Simulation summary

1. RbMgBiCl6 (space group P312, No. 149), at p = 4.5 GPa: DFT (PBEsol) atomic volume 26.0 Å³ per atom
2. LaZr2Al (space group Cmcm): HSE06 hybrid DFT atomic volume 26.6 Å³ per atom
3. YAlO2S (space group P4mm, No. 99): DFT (PBEsol) electron effective mass 0.44 m_e
4. Cd3SnSSe3 (space group Cm, No. 8): MACE-MPA-0 (machine-learned potential) atomic volume 23.9 Å³ per atom
5. NbAl6 (space group C2/m, No. 12), +1.6% strain applied along the [001] axis: r2SCAN meta-GGA density of electronic states g(E) within roughly 0.2 eV on either side of the Fermi level 0.450 states/eV per atom, strain energy 2.339 meV/atom, axial stress under uniaxial loading (tensile positive) 2.953 GPa
6. Na3CrO4 (space group I-42m): TM (remark: doubtful: it includes the strain energy of another functional's geometry) formation energy from the elements -1.81 eV per atom
7. rock-salt VC (space group Fm-3m, No. 225): vdW-DF atomic volume 9.4 Å³ per atom; vs expt.: volume = 9.14 Å³/atom (diffraction)
8. Hf4Pt3Au (space group Pm, No. 6): BEEF-vdW density of electronic states g(E) within roughly 0.2 eV on either side of the Fermi level 0.519 states/eV per atom
9. Co3Ni3Ru2 (space group Pmmm, No. 47): PET-OMat-S (machine-learned potential) bulk modulus 181 GPa
10. MoRu4Co3 (space group Cmm2), at 1.5 GPa: TASK (remark: doubtful) magnetization M 0.58 μB/atom
11. Ir7Hg (space group Fm-3m, No. 225), (111) plane strained biaxially by -0.5%: r2SCAN meta-GGA atomic volume 14.8 Å³ per atom
12. Rb2CaMgSb2 (space group P-4m2, No. 115), +0.5% strain applied along the [001] axis: DFT (PBEsol) electron effective mass 0.16 m_e